First-principles data

According to r2SCAN+U shifted to the HSE06 gap, CrAsO4 in #65 has an onset of direct absorption at 1 per μm of 4.11 eV, a calculated onset above band gap of 1.02 eV, an onset of direct absorption at 10 per μm of 4.79 eV, a direct absorption at 589 nm of 0.00 per μm and an efficiency of an ideal solar cell 0.5 μm thick by direct absorption of 0.2 %. At the r2SCAN level, Ta4ZnC3 in #194 shows a reflectance (450 nm) of 59 %, a reflectance (550 nm) of 55 %, a reflectance (633 nm) of 52 % and a reflectance (650 nm) of 53 %. According to r2SCAN, LaIrZn2Al in #44 has an absorption of a small sphere in water (400 to 700 nm) of 20 μm²/μm³ and an absorption of a small sphere in water (700 to 1350 nm) of 3.6 μm²/μm³. At the r2SCAN shifted to the HSE06 gap level, Rb6Cu2O5 in #8 shows a refractive index at 589 nm (at 40° from c) of 1.71, a refractive index at 589 nm (along b) of 1.86 and a refractive index at 589 nm (at 44° from a) of 2.39. Experiment gives Na6Cu9(PO4)8 (P-1) a volume of 11.40 Å³/atom (diffraction). At the r2SCAN+U level, Na6Cu9(PO4)8 in #2 shows a volume of 11.4 Å³ per atom. At the r2SCAN+rVV10 level, RbKReBr6 in P-31c shows a field gradient Vzz (Rb) of 2.67 ×10²¹ V/m², a field gradient's asymmetry (Rb) of 0.00, a quadrupole coupling size (Rb) of 8.63 MHz, a highest NQR line (Rb) of 4.32 MHz, a field gradient Vzz (K) of 0.84 ×10²¹ V/m² and a field gradient's asymmetry (K) of 0.00. According to r2SCAN, huntite-type HoAl3(BO3)4 has an electrons per atom (filled shells, O 2p) of 5.0 and a band centre from the valence band top (filled shells, O 2p) of -2.97 eV. At the r2SCAN level, NbWRhIr in #119 shows a shear modulus of 134 GPa, a Young's modulus of 350 GPa, a Poisson ratio of 0.30, a density of 15.6 g/cm³, a hydrostatic bulk modulus of 295 GPa and a universal anisotropy index of 1.3. According to r2SCAN, LaRuO4F in #12 has a mean spins with what they induce (Ru) of 2 μB. At the r2SCAN level, C20H12Cd3N2O12 in #2 shows a r2SCAN gap without the coupling of 2.87 eV. At the r2SCAN level, TlNpVO6 in #5 shows an electron mass (along a) of 3.8 m_e and an electron mass (along b) of 4.4 m_e. According to r2SCAN, Mg8NiIn5 in I-4 has an energy of formation of -0.06 eV per atom. According to r2SCAN, Sc6PdSn2 in #189 has an interband ε2 (3 eV) of 11 and an interband ε2 (5 eV) of 8.0. According to r2SCAN, GdCuOS in P4/nmm has an energy above hull of 17 meV/atom, a cohesive energy of 5.63 eV/atom and a density of 7.22 g/cm³. According to r2SCAN, Nb10Si7 in #162 has a shear modulus of 115 GPa, a Young's modulus of 288 GPa, a Poisson ratio of 0.26, a density of 6.88 g/cm³, a hydrostatic bulk modulus of 198 GPa and a universal anisotropy index of 0.18. At the r2SCAN level, Ca2MgScSe4 in #10 shows a reflectance (450 nm) of 16 %, a reflectance (550 nm) of 13 %, a reflectance (633 nm) of 10 % and a reflectance (650 nm) of 10 %. At the HSE06 level, K3Ag3CdBr8 in R-3m shows a calculated least direct gap of 3.65 eV and a calculated band gap with spin-orbit coupling of 3.49 eV. According to r2SCAN, CsPb2F7 in Cmmm has a volume of 18.9 Å³ per atom. At the r2SCAN level, FeCo7 in #69 shows a field gradient Vzz (Fe) of -0.59 ×10²¹ V/m² and a field gradient's asymmetry (Fe) of 0.53. According to r2SCAN, 99Ru Mössbauer spectroscopy of CaTaRu2 in #123 has an isomer shift against Ru metal (Ru) of -0.12 mm/s, a quadrupole coupling (Ru) of 0.21 mm/s, a field gradient Vzz (Ru) of 2.69 ×10²¹ V/m² and a field gradient's asymmetry (Ru) of 0.00. At the r2SCAN level, PdPtP in #62 shows an interband ε2 (0.5 eV) of 101, an interband ε2 (0.75 eV) of 52, an interband ε2 (1 eV) of 32, an interband ε2 (1.25 eV) of 28, an interband ε2 (1.5 eV) of 29 and an interband ε2 (2 eV) of 20. According to r2SCAN, NiCu2 in #62 has a states at the Fermi level per eV per atom of its element (Ni 3d) of 0.97 and a states at the Fermi level per eV per atom of its element (Cu 3d) of 0.13. At the r2SCAN level, Mn4Co2GeSi in #115 shows a mean Bader charge (Mn) of 0.39 e, a mean Bader charge (Co) of -0.37 e, a mean Bader charge (Ge) of -0.47 e and a mean Bader charge (Si) of -0.35 e. At the r2SCAN shifted to the HSE06 gap level, Sr2AgGaF8 in #12 shows a refractive index at 589 nm (along b) of 1.50, a refractive index at 589 nm (along a) of 1.50 and a refractive index at 589 nm (perpendicular to the ab plane) of 1.51.